DFT results

With GAM, we obtain for HfPtS4 (C2/m) a calculated VBM–CBM gap of 0.71 eV.

Calculations on GeBiTe3 (R-3) with PBEsol+D3(BJ) (remark: doubtful: the gap is so narrow that the bands may be crossed or inverted) yield a calculated VBM–CBM gap of 0.11 eV.

With LDA, we obtain for Cu7Al (Fm-3m) a calculated VBM–CBM gap of 0.00 eV.

Calculations on CdGeO3 (R-3c) with r²SCAN+D3(BJ) yield a calculated VBM–CBM gap of 1.78 eV.

Calculations on Hg2Mg3SSe4 (R3m) with r²SCAN yield a calculated VBM–CBM gap of 0.53 eV.

With HSE06, we obtain for Mg2ZnSb2 (P3m1) (remark: doubtful) a calculated VBM–CBM gap of 0.37 eV.

With HSE06, we obtain for Cu2ZnBr2I2 (P1) a calculated VBM–CBM gap of 2.89 eV.

With r²SCAN+SOC, we obtain for Hf5Se4 (I4/m) a calculated VBM–CBM gap of 0.00 eV.

Calculations on MgZn4Se4Te (R3m) (lattice parameters set to CdZn4Se4Te values) with HSE06 yield a calculated VBM–CBM gap of 1.31 eV.

Calculations on In4GaN5 (I4/m) (ε_[100] = +1.6%, uniaxial) with LDA (remark: doubtful: the gap is so narrow that the bands may be crossed or inverted) yield a calculated VBM–CBM gap of 0.07 eV. In experiments on Ga0.2In0.8N (alloy, P63mc), the band gap is 0.98 eV (film, 10 K, photoluminescence).

Calculations on NiRu4Al5 (P3m1) with mBEEF yield a calculated VBM–CBM gap of 0.00 eV.

Calculations on Na2MgZrSeS3 (P1) with HSE12s yield a calculated VBM–CBM gap of 1.74 eV.

Calculations on SrLa2Nb2O9 (I4/mmm) with HSE06 yield a calculated VBM–CBM gap of 3.00 eV.

With r²SCAN, we obtain for NbAlF3 (Pm-3m) (lattice parameters set to NbInF3 values) a calculated VBM–CBM gap of 0.00 eV.

Calculations on PtPd6Au (P4/mmm) with HSE06 yield a calculated VBM–CBM gap of 0.00 eV.

Calculations on Ne (Im-3m) with revPBE0 yield a calculated VBM–CBM gap of 15.78 eV. When Ne (solid) is measured, the band gap is 21.58 eV (from exciton series limit, J=3/2).